First-principles data

compound & space group & case & lab value & functional & remark & highest zone-center phonon frequency [cm-1] \\
\hline
K₃AlF₆ & R-3 & - & - & PBEsol & without LO-TO splitting & 561 \\
Nb₃WCo₂Si₄ & C2 & - & - & PET-OMat-S (machine-learned potential) & without LO-TO splitting & 483 \\
SnZnSSe & R3m & - & - & PBEsol & without LO-TO splitting & 295 \\
InAl2BAs4 & Cm & - & - & MACE-MPA-0 (machine-learned potential) & without LO-TO splitting & 414 \\
beta-BaCu₂S₂ & - & +1.5% uniaxial deformation along [110] & - & r2SCAN & doubtful: the differences between the cells may be largely numerical noise or rounding; without LO-TO splitting & 296 \\
MgCd2Zn3Te6 & Pmm2 & - & - & PET-OMat-S (machine-learned potential) & without LO-TO splitting & 276 \\
Mn₂Cu₂N & P4/mmm & - & - & PBEsol & without LO-TO splitting & 634 \\
LaSc₂ZnN & P4/mmm & - & - & PBEsol+U+D3(BJ) & without LO-TO splitting & 456 \\
SrZnYTaO6 & F-43m & - & - & PBEsol & without LO-TO splitting & 879 \\
Hf₄Fe₂IrRh & P4/mmm & - & - & PET-OMat-S (machine-learned potential) & without LO-TO splitting & 186 \\
ZnY₂GeN₄ & I-42m & - & - & PET-OMat-S (machine-learned potential) & without LO-TO splitting & 642 \\
ordered ZnSe₀.₁S₀.₁Te₀.₈ & C222 & - & - & PET-OMat-S (machine-learned potential) & without LO-TO splitting & 253 \\
C₄Cl₄S₃ & P-1 & - & - & r2SCAN+D3(BJ) & without LO-TO splitting & 1424 \\
EuNi4Sb2 & I4/mcm & - & - & MACE-MPA-0 (machine-learned potential) & without LO-TO splitting & 227 \\
Nb7Mn & I4/mmm & - & - & r2SCAN & without LO-TO splitting & 242 \\
Rb₂SiH₆ & Fm-3m & - & highest zone-centre phonon 1742 cm⁻¹ (powder, Raman) & BLYP & without LO-TO splitting & 1751 \\
PbGe₂S₃ & P2₁/m & - & - & PET-OMat-S (machine-learned potential) & doubtful: it relaxed to a cell whose proportions differ from the given one's by over 8%; without LO-TO splitting & 283 \\
CO₂ & P4₂/mnm & under 2 GPa pressure & CO2 (alpha-CO2 (cubic), Pa-3): highest zone-centre phonon 2344 cm⁻¹ (film, 65 K, infrared transmission spectroscopy) & rVV10 & without LO-TO splitting & 2279 \\
SrNi₂GaAl & I-4m2 & - & - & MACE-MPA-0 (machine-learned potential) & without LO-TO splitting & 225 \\
CrPt₂Sn & Fm-3m & - & - & MACE-MPA-0 (machine-learned potential) & not the ground state; without LO-TO splitting & 169 \\
RuTi3Al4 & P4/mmm & - & - & PBEsol & without LO-TO splitting & 362 \\
anti-CdCl2-type Cs₂O & - & (0001)-plane biaxial strain: +1.5% & - & LDA & without LO-TO splitting & 312 \\
Cs₃Cu₂I & P4/mmm & - & - & LDA & without LO-TO splitting & 148 \\
SrMn2O8 & P-3m1 & - & - & PET-OMat-S+D3(BJ) (machine-learned potential) & without LO-TO splitting & 989 \\